At the r2SCAN level, AlAsIn3P3 [Cm] ((010)-plane biaxial strain: +1.2%) shows a longest Al bond length in the first coordination shell of 2.480 Å and a strain component in the direction normal to (010) of -0.763 %.

At the PET-MAD-S 1.6 (machine-learned potential) level, CsTaBr6 (cesium tantalum bromide) [R-3] shows a volume per atom of 37.7 Å3/atom.

According to LDA, BiGeSe3 [R-3] (cell parameters taken from SiBiSe3) (remark: doubtful: the gap is so narrow that the bands may be crossed or inverted) has a calculated minimum direct energy gap of 0.025 eV.

At the rev-vdW-DF2 level, AuCNO [Pm] (cell parameters taken from AgNCO) shows a calculated minimum direct energy gap of 0.449 eV.

According to Stillinger-Weber (force field), Hg4Se2Te3Zn [I-4m2] has a volume per atom of 30.3 Å3/atom.

According to PBEsol, Sn2S2SeTe [P21/m] has a reflectance R at λ = 589 nm of 35.92 %, an index of refraction at 589 nm of 3.335, an absorption index k at 589 nm of 1.423, an index of refraction at 193 nm of 1.327 and an absorption index k at 193 nm of 2.314.

At the PBEsol level, VMnFeMg intermetallic [P-43m] (remark: doubtful) shows a heat of formation of 0.11 eV atom⁻¹.

According to HSE06+D3, C14H14N4O6 [P-1] (uniaxially strained by -1.2% along [010]) has an a of 3.779 Å, a b-axis lattice constant of 7.338 Å, a unit-cell parameter c of 12.38 Å, a crystallographic density Dx of 1.633 g/cm3, a mean nearest-neighbour (NN) spacing of 1.134 Å and a distance from oxygen to the closest atom in its first coordination shell of 1.240 Å. In experiments on C14H14N4O6 (P-1), a = 3.671, b = 7.603, c = 12.478 Å (single crystal, 100 K, single-crystal X-ray diffraction, on the paper's own axes).

At the rVV10 level, C10H8BrN3O2 [P21/m] (remark: doubtful) shows a CBM effective mass of 7.43 m₀.

At the PET-OMAD-S (machine-learned potential) level, Li3Zn intermetallic [Fm-3m] shows a heat of formation of -0.08 eV atom⁻¹.

At the HSE06 level, Bi2RuFeO6 (bismuth ruthenium iron oxide) [P4/mmm] (5 GPa) shows a magnetic moment of 0.62 Bohr magnetons per atom.

At the GLLB-SC level, β-Ga2Se3 [Cc] shows an orientationally averaged effective hole mass (harmonic average) of 0.416 m₀.

According to PBE0, rock-salt BaO has a calculated minimum direct energy gap of 4.028 eV. In experiments on it, the smallest direct gap is 3.98 eV (NaCl type, single crystal, 2 K, direct gap at X point).

At the r²SCAN+rVV10 level, CdPb3Zn2O6 (cadmium lead zinc oxide) [Cmm2] (remark: doubtful) shows an orientationally averaged effective hole mass (harmonic average) of 0.774 m₀.

According to HSE06+BSE, La2Zr2O7 [C2/m] (-1.5% biaxial strain in the (001) plane) has a real part of the complex refractive index at 589 nm with excitonic effects of 1.989.

At the PBEsol level, Sc3AlIn2F14 (scandium aluminum indium fluoride) [Imm2] shows a heat of formation of -3.34 eV atom⁻¹.

According to LDA, UPt2Sn intermetallic [P63/mmc] ((0001)-plane biaxial strain: +0.8%) has a volume per atom of 20.7 Å3/atom.

At the SevenNet-0 (machine-learned potential) level, Li3MgMo2Pd18 intermetallic [I4mm] shows a heat of formation of -0.29 eV atom⁻¹.

According to PET-OMat-S (machine-learned potential), NiCo4 [I4/mmm] has a stiffness matrix element C44 of 140.6 GPa, a Poisson's ratio (Voigt–Reuss–Hill average) of 0.261, an aggregate compressional wave velocity VP of 5.748 km/s, a polycrystalline transverse sound velocity of 3.268 km/s and a θD from the mean sound velocity of 488.8 K.

At the PBEsol level, Mn2AlGaGe2 (manganese aluminum gallium germanide) [Imma] (FM) shows a heat of formation of -0.19 eV atom⁻¹.

At the r2SCAN level, BaCF [C2/m] shows a volume per atom of 21.4 Å3/atom.

According to MACE-MPA-0 (machine-learned potential), InBiS2 (indium bismuth sulfide) [R-3m] has a volume per atom of 26.0 Å3/atom.

At the r2SCAN level, MoPd [Pmma] shows a volume per atom of 15.0 Å3/atom.

At the HSE06 level, C2CaGeO6 [R-3] shows a calculated minimum direct energy gap of 4.936 eV and an optical transition energy (median) of 9.117 eV.

At the HSE06 level, SrO (strontium oxide) [P63/mmc] ((11-20)-plane biaxial strain: -2%) shows an a of 3.512 Å, a unit-cell parameter c of 6.083 Å, a crystallographic density Dx of 5.211 g/cm3, a mean nearest-neighbour (NN) spacing of 2.525 Å, a distance from strontium to the closest atom in its first coordination shell of 2.525 Å and a longest Sr bond length in the first coordination shell of 2.560 Å. In experiments on unstrained SrO (cubic, Fm-3m), the density is 4.99 g/cm³ (single crystal, 300 K).

According to PBEsol, LuFeZn4 intermetallic [F-43m] (remark: without LO-TO splitting) has an ω_max(Γ) of 330 1/cm.

According to PBEsol, MgZn3O4 (magnesium zinc oxide) [Pm] (remark: without LO-TO splitting) has an ω_max(Γ) of 546 1/cm.

According to HSE06, TiNi6Ga intermetallic [P4/mmm] (strained +1.8% in shear between [100] and [001]) has a D(E) averaged from about 0.2 eV below to about 0.2 eV above EF of 0.480 states/eV per atom, an elastic strain energy of 1.495 meV/atom and a τ of 2.367 GPa.

According to TM, WAs2 [C2/m] has a D(E) averaged from about 0.2 eV below to about 0.2 eV above EF of 0.388 states/eV per atom.

At the r2SCAN level, Cd2Zn3Se3Te2 [R3m] shows a volume per atom of 27.5 Å3/atom.

According to r2SCAN, Mg2CdHgSe4 (magnesium cadmium mercury selenide) [I-42m] (remark: without LO-TO splitting) has an ω_max(Γ) of 279 1/cm.

At the r2SCAN level, BaAgAlF6 (barium silver aluminum fluoride) [P312] (3 GPa) shows a calculated band gap of 3.50 eV.